formula & space group & system & functional & remark & result & observed \\
\hline
orthorhombic LaInO3 & Pnma & on the r2SCAN structure & G0W0 from PBE & - & computed band gap 4.36 eV & - \\
BaMnF$_{4}$ & Cmc2$_{1}$ & - & optB88-vdW & - & formation energy -3.34 eV per atom & - \\
hcp Os & - & - & SCAN & - & longitudinal speed of sound 6.13 km/s; transverse speed of sound 3.61 km/s; Debye temperature 498 K & longitudinal speed of sound = 5750 m/s (polycrystal, 293 K), transverse speed of sound = 3340 m/s (hcp), Debye temperature = 500 K (low-temperature value) \\
hexagonal GaS & - & geometry optimized at the r²SCAN+rVV10 level & CAM-B3LYP & - & computed band gap 5.07 eV & band gap = 2.5 eV \\
monoclinic GaTe & - & geometry optimized at the r²SCAN+rVV10 level & r2SCAN & - & electronic permittivity 8.66 & electronic permittivity = 6.2 \\
rock salt MgS & - & - & revTPSS & - & elastic constant C33 150 GPa; elastic constant C44 55.2 GPa; elastic constant C66 55.2 GPa & - \\
CaCl2-type CaBr2 & Pnnm & - & optB88-vdW & - & lattice constant a 6.515 Å; lattice constant b 6.915 Å; lattice constant c 4.303 Å & a = 6.584, b = 6.871, c = 4.342 Å (diffraction, on the paper's own axes) \\
rock salt SrS & Fm$\bar{3}$m & geometry optimized at the r²SCAN+rVV10 level & r2SCAN+rVV10 with independent particles and G0W0's gap, at 589 nm & - & refractive index 2.03; birefringence 0.000 & refractive index = 2.107 (at 589 nm, tabulated sodium D-line value) \\
Pr$_{2}$Te$_{4}$O$_{11}$ & C2/c & at the r2SCAN geometry & G0W0 from HSE06 & 4f levels left out & computed least direct gap 5.92 eV & - \\
KInS$_{2}$ & C2/c & - & rev-vdW-DF2 & - & lattice constant a 11.033 Å; lattice constant b 11.033 Å; lattice constant c 15.019 Å; cell angle β 100.71 degrees & - \\
witherite (BaCO3) & Pnma & - & HSE06 & - & volume 15.4 Å³ per atom & volume = 15.19 Å³/atom (diffraction) \\
pseudo-hollandite TlCr$_{5}$Se$_{8}$ & - & - & SCAN & - & lattice constant a 18.934 Å; lattice constant b 3.657 Å; lattice constant c 9.027 Å; cell angle β 105.43 degrees & a = 18.699, b = 3.594, c = 8.942 Å (diffraction, on the paper's own axes) \\
InI & Cmcm & - & PBE+D3 & - & electronic permittivity 10.0 & electronic permittivity = 7.7 \\
orthorhombic Co$_{2}$Si & - & - & r2SCAN & - & magnetic moment 0.51 μB per atom & - \\
GdPd & Cmcm & - & PET-OMATPES (a learned potential that was trained on r2SCAN), at its own relaxed structure and not DFT's & - & formation energy -0.88 eV per atom & formation enthalpy = -165.2 kJ/mol (powder, direct synthesis calorimetry) \\
chalcopyrite CdGeAs$_{2}$ & I$\bar{4}$2d & geometry optimized at the r²SCAN+rVV10 level & CAM-B3LYP & - & computed band gap 2.58 eV & band gap = 0.53 eV \\